DFT results

[r²SCAN+D4] Na2W2O7 in Cmce: ε(0) = 9 [lab value: static permittivity 8.1 (ceramic, microwave frequency)]
[DFT-PBE] trirutile ZnTa2O6: ε(0) = 46 [lab value: ZnTa2O6 (Pbcn): static permittivity 38 (ceramic, microwave frequency)]
[DFT-PBEsol] BaTi4O9 in Pmmn: ε(0) = 57 [lab value: static permittivity 40 (ceramic, approximate, microwave frequency)]
[PBE0] ZnO: ε(0) = 8 [lab value: static permittivity 8.2 (infrared value, clamped)]
[DFT-PBEsol] BaY2CuO5 in Pnma: ε(0) = 21 [lab value: static permittivity 8.3 (ceramic, microwave frequency, CIP sample)]
[PBEsol+U] CdCl2-type CoCl2 (remark: on the crystal relaxed again in that, with a U of 3.32 eV on Co; relaxed again to a c axis 7% longer than its ground state's): ε(0) = 5
[r²SCANh] CaO: ε(0) = 13 [lab value: static permittivity 12 (NaCl type)]
[DFT (LDA)] KI in Fm-3m: ε(0) = 5 [lab value: static permittivity 4.94 (NaCl structure)]
[r²SCAN+rVV10, with HSE06's ε∞] trirutile NiTa2O6: ε(0) = 28 [lab value: static permittivity 25 (ceramic, at microwave frequencies)]
[PBE+D3] monazite NdPO4: ε(0) = 12 [lab value: static permittivity 10.3 (ceramic, microwave frequency)]
[HSEsol] LiGaO2 in Pna21: ε(0) = 6 [lab value: static permittivity 8.5 (for longitudinal-wave transducer element)]
[HSEsol] Sr3Ga3TaSi2O14 in P321: ε(0) = 14 [lab value: static permittivity 11.8 (langasite type, single crystal, along a, 298 K)]
[DFT (LDA)] Ba3ZnSb2O9 in P6_3/mmc: ε(0) = 22 [lab value: static permittivity 13 (ceramic, at 7.7 GHz)]
[HSEsol] SmScO3 in Pnma: ε(0) = 22 [lab value: static permittivity 24 (capacitance at room temperature)]
[PBE0] rock-salt KF: ε(0) = 6 [lab value: static permittivity 5.5 (table mostly at 300 K)]
[DFT (r2SCAN)] tetragonal MgF2: ε(0) = 5 [lab value: static permittivity 5.1 (hundreds of MHz to tens of GHz)]